| crystal | space group | functional | result | expt. |
|---|---|---|---|---|
| hexagonal scandium aluminum carbide ScAl₃C₃ | P6₃/mmc, hexagonal | hybrid DFT (HSE06) | calculated E_g^dir 2.32 eV; density ρ 3.33 g/cm3; energy relative to competing phases -87 meV atom⁻¹ | - |
| monoclinic potassium tungsten oxide K₂W₂O₇ | P2₁/c, monoclinic | r²SCANh | calculated E_g^dir 4.32 eV; density ρ 5.81 g/cm3; energy relative to competing phases -21 meV atom⁻¹ | - |
| BaAl(BO3)F2 | P-62c | hybrid DFT (HSE06) | calculated E_g^dir 8.40 eV | optical gap 7.52 eV (UV absorption edge) |
| Sr3Co2O6 | C2/c | r²SCAN+U | calculated E_g^dir 1.60 eV | - |
| orthorhombic Ag₂GeO₃ | P2₁2₁2₁, orthorhombic | hybrid DFT (HSE06) | calculated E_g^dir 1.33 eV | - |
| monoclinic Y₂Te₄O₁₁ | C2/c, monoclinic | r²SCANh | calculated E_g^dir 4.71 eV; calculated band-gap energy (incl. SOC) 4.58 eV; density ρ 5.84 g/cm3; energy relative to competing phases -12 meV atom⁻¹ | - |
| tetragonal gallium tin telluride Ga₂SnTe | I-42d, tetragonal | hybrid DFT (HSE06) | calculated E_g^dir 0.60 eV; calculated band-gap energy (incl. SOC) 0.40 eV | - |
| cubic scandium molybdenum nitride Sc₃MoN₄ | I-43m, cubic | hybrid DFT (HSE06) | calculated E_g^dir 1.64 eV; density ρ 5.53 g/cm3; energy relative to competing phases -35 meV atom⁻¹ | - |
| orthorhombic strontium zirconium oxide SrZrO₃ | Cmcm, orthorhombic | hybrid DFT (HSE06) | calculated E_g^dir 5.12 eV; density ρ 5.45 g/cm3; energy relative to competing phases 7 meV atom⁻¹ | SrZrO3 (Pnma): density 5.52 g/cm³ (theoretical (X-ray) density, alternative report) |
| orthorhombic calcium beryllium selenide CaBeSe₂ | Fdd2, orthorhombic | hybrid DFT (HSE06) | calculated E_g^dir 3.14 eV; calculated band-gap energy (incl. SOC) 3.08 eV | - |
| wurtzite AlAs | - | HSE06+D3 | calculated E_g^dir 2.63 eV; density ρ 3.82 g/cm3; energy relative to competing phases 7 meV atom⁻¹ | AlAs (zincblende, F-43m): smallest direct gap 2.95 eV (300 K), density 3.7 g/cm³ (298 K) |
| rhombohedral indium fluoride InF₃ | R-3c, rhombohedral | hybrid DFT (HSE06) | calculated E_g^dir 6.48 eV | band gap 8.2 eV |
| α-MnSe | Fm-3m, cubic | hybrid DFT (HSE06) | calculated E_g^dir 3.06 eV; calculated band-gap energy (incl. SOC) 2.25 eV | band gap 2.5 eV (NaCl type); MnSe (F-43m): band gap 3.4 eV (film) |
| orthorhombic Cu₃PSe₂S₂ | Pmn2₁, orthorhombic | hybrid DFT (HSE06) | calculated E_g^dir 1.58 eV | - |
| orthorhombic lithium calcium arsenide LiCaAs | Pnma, orthorhombic | hybrid DFT (HSE06) | calculated E_g^dir 1.82 eV; calculated band-gap energy (incl. SOC) 1.76 eV | - |
| rhombohedral yttrium copper selenide YCu₃Se₃ | R-3, rhombohedral | hybrid DFT (HSE06) | calculated E_g^dir 2.05 eV; calculated band-gap energy (incl. SOC) 1.95 eV; density ρ 6.09 g/cm3; energy relative to competing phases -27 meV atom⁻¹ | YCu3Se3 (trigonal, P-3): band gap 0.88 eV (thermal gap from conductivity), density 5.8 g/cm³ (X-ray) |